Computed values

titanium(IV) selenide, two-dimensional crystal / PW91 (remark: without LO-TO splitting) / highest phonon wavenumber at q = 0 (without LO–TO splitting) 284 cm-1
Li₂BiNbO₆ (R3) / MACE-MPA-0 (machine-learned potential) (remark: without LO-TO splitting) / highest phonon wavenumber at q = 0 (without LO–TO splitting) 712 cm-1
CsCl-type CdAg / PET-OMat-S (machine-learned potential) (remark: without LO-TO splitting) / highest phonon wavenumber at q = 0 (without LO–TO splitting) 122 cm-1
Cd₃SeTe₂ (P-3m1) / GGA-PBEsol (remark: without LO-TO splitting) / highest phonon wavenumber at q = 0 (without LO–TO splitting) 136 cm-1
NbWV₂O₈ (Cmm2) / SevenNet-0 (machine-learned potential) (remark: doubtful: it relaxed to a cell whose proportions differ from the given one's by over 8%; without LO-TO splitting) / highest phonon wavenumber at q = 0 (without LO–TO splitting) 811 cm-1
InSn (P63/mmc), -1% biaxial strain in the (11-20) plane / MACE-MPA-0 (machine-learned potential) (remark: without LO-TO splitting) / highest phonon wavenumber at q = 0 (without LO–TO splitting) 118 cm-1
TiVC2 (P4/mmm) / GGA-PBEsol (remark: without LO-TO splitting) / highest phonon wavenumber at q = 0 (without LO–TO splitting) 697 cm-1
purple plague (AuAl2) (Fm-3m), +1% uniaxial strain along [111] / optB88-vdW (remark: without LO-TO splitting) / highest phonon wavenumber at q = 0 (without LO–TO splitting) 245 cm-1
niobium monophosphide (I4₁md), (110)-plane biaxial strain: -1.5% / GGA-PBE (remark: without LO-TO splitting) / highest phonon wavenumber at q = 0 (without LO–TO splitting) 393 cm-1 [observed: unstrained NbP (non-centrosymmetric body-centred tetragonal (NbAs type), I41md): highest zone-centre phonon 389.2 cm⁻¹ (single crystal, 300 K, polarized micro-Raman)]
marcasite-type OsP2 (Pnnm), +1% uniaxial strain along [100] / r²SCAN (remark: without LO-TO splitting) / highest phonon wavenumber at q = 0 (without LO–TO splitting) 535 cm-1
WMoSe₂Te₂ (P-6m2) / rev-vdW-DF2 (remark: without LO-TO splitting) / highest phonon wavenumber at q = 0 (without LO–TO splitting) 288 cm-1
Mo₃InTe₃ (P6₃/m) / PET-OMAD-S (machine-learned potential) (remark: without LO-TO splitting) / highest phonon wavenumber at q = 0 (without LO–TO splitting) 268 cm-1